Crystal; Symmetry; System; Functional; Result; experimental value
Ba₃InIr; P2₁/c; -; r2SCAN meta-GGA; "PDOS(EF) of barium 5d orbitals per eV per atom of Ba 0.63; PDOS(EF) of iridium 5d orbitals per eV per atom of Ir 0.68; PDOS(EF) of indium 5s orbitals per eV per atom of In 0.021; PDOS(EF) of indium 5p orbitals per eV per atom of In 0.96"; -
Ca₅Sn₄; C2/m; -; r2SCAN meta-GGA; "⟨V_Bader⟩(Ca) 16.7 Å³; ⟨V_Bader⟩(Sn) 48.7 Å³"; -
Ba₂O₄Pt; I4₁/acd; -; r2SCAN meta-GGA; energy separation between the two highest valence bands 0.00 eV; -
Ba₂Ge₄Pd₅; Fmmm; -; r2SCAN meta-GGA; "abs. cross section per particle volume (small sphere in water, 400–700 nm) 25 μm²/μm³; abs. cross section per particle volume (small sphere in water, 700–1350 nm) 8.6 μm²/μm³"; -
Ag₄Al₆Ca; P6̄m2; -; r2SCAN meta-GGA; ρλ product along the least favorable axis 21.9 ×10⁻¹⁶ Ω m²; -
CoMoNb; Fddd; -; r2SCAN meta-GGA; formation enthalpy 0.03 eV/atom; -
Sr2CdZnO2Se2; P3m1; -; r2SCAN meta-GGA; energy separation between the two highest valence bands 0.00 eV; -
CuZn₂Zr₃; P4/mmm; -; r2SCAN meta-GGA; DOS at the Fermi level 0.90 per eV per atom; -
C₉H₁₈N₄O₆; P1; -; r2SCAN+rVV10; mean atomic volume 8.3 Å3/atom; volume = 8.77 Å³/atom (293 K, diffraction)
B₂N₄Sr₃; Immm; -; r2SCAN meta-GGA; formation enthalpy -1.24 eV/atom; -
NbRh₄Zr₅; P4/mmm; -; r2SCAN meta-GGA; "PDOS(EF) of zirconium 4d orbitals per eV per atom of Zr 0.73; PDOS(EF) of niobium 4d orbitals per eV per atom of Nb 1.29; PDOS(EF) of rhodium 4d orbitals per eV per atom of Rh 0.48"; -
CaLaMg; I4mm; -; r2SCAN meta-GGA; "⟨V_Bader⟩(Ca) 20.5 Å³; ⟨V_Bader⟩(La) 43.7 Å³; ⟨V_Bader⟩(Mg) 40.0 Å³"; -
MnPd₉V₂; P4/mmm; -; r2SCAN meta-GGA; bulk modulus B 174 GPa; -
CuHfNiZn; F4̄3m; -; r2SCAN meta-GGA; "shear modulus G 39.9 GPa; Young's modulus 110 GPa; Poisson's ratio ν 0.38; D_calc 10.9 g cm⁻³; bulk modulus 156 GPa; elastic anisotropy (universal index) 0.48"; -
Br₂H₂I₂Zr; C2/m; -; r2SCAN+rVV10; "H–H nearest-neighbor distance 0.75 Å; shortest Zr–Br distance 2.54 Å; shortest Zr–I distance 2.92 Å"; -
H₄MnRb; C2/m; -; HSE06 hybrid DFT; calculated energy band gap 0.76 eV; -
Ba₃MgNbO₉Ta; P3m1; -; r2SCAN with spin–orbit coupling; "spin splitting ΔEVB 0.00 meV; ΔSO (conduction band) 0.15 eV; SOC-induced conduction-band spin splitting 0.00 meV"; -
Cu₄S₄Ti; I4̄2m; -; r2SCAN meta-GGA; "conduction-band effective mass parallel to the ab plane 1.6 m₀; c-axis electron effective mass 0.94 m₀"; -
MoH₅C₉O₃F₃; P1; -; r2SCAN+rVV10 shifted to the HSE06 gap; "static index of refraction (electronic only) 1.85; high-frequency dielectric constant 3.42; index of refraction at 589 nm 1.91; Δn(λ → ∞) 0.158; Δn(589 nm) 0.193; Abbe no. 19"; -
PSe₃Te₄Y₈; R3̄m; -; r2SCAN+rVV10; "stiffness coefficient c11 126 GPa; stiffness coefficient c12 42.0 GPa; stiffness coefficient c13 55.2 GPa; stiffness coefficient c33 117 GPa; stiffness coefficient c44 59.9 GPa; stiffness coefficient c14 -24.9 GPa"; -
MnPt₅; P6̄2m; -; r2SCAN meta-GGA; maximum local spin magnetic moment μ_spin within a sphere 4.11 μ_B; -
Br₂ClOTa; C2/m; -; HSE06 hybrid DFT; "calculated minimum direct band gap 3.47 eV; calculated E_gap with SO coupling 3.32 eV; calculated minimum direct band gap with spin-orbit coupling 3.32 eV"; -
Cl₆Cs₂EuSn; Fm3̄m; 119Sn Mössbauer spectrum; r2SCAN+rVV10; "δ(Sn) relative to CaSnO₃ or SnO₂ 4.41 mm/s; quadrupole splitting ΔEQ of Sn 0.00 mm/s"; -
La₂NSe; R3̄m; -; r2SCAN meta-GGA; "intensity reflection coefficient at 450 nm 24 %; intensity reflection coefficient at 550 nm 13 %; intensity reflection coefficient at 633 nm 8 %; intensity reflection coefficient at 650 nm 9 %"; -